crystal  space group  functional  volume per atom [A^3/atom]  observed
Pb2ZnNiO6  R3  r²SCAN+U  12.0  -
C6H16ClN  P31c  r²SCAN+rVV10  8.3  volume 8.60 Å³/atom (120 K, diffraction)
Sc2Hf4Sn3N3  C2/c  DFT (r2SCAN)  16.7  -
Nb3V8W  P3m1  DFT (r2SCAN)  14.8  -
La2PtAl3  R-3m  DFT (r2SCAN)  21.2  -
Hf2PSe2  R-3m  r²SCAN+rVV10  21.9  -
tricopper silicide  C2/m  DFT (r2SCAN)  11.7  -
Dy2OsB6  Pbam  DFT (r2SCAN)  10.7  -
Y3Zn2Ga9  Immm  DFT (r2SCAN)  18.4  -
MnFe5Ni6  Cmmm  DFT (r2SCAN)  11.4  -
Pb9O4Br10  P4/n  r²SCAN+rVV10  27.2  -
VRh4Ir  Cmmm  DFT (r2SCAN)  13.6  -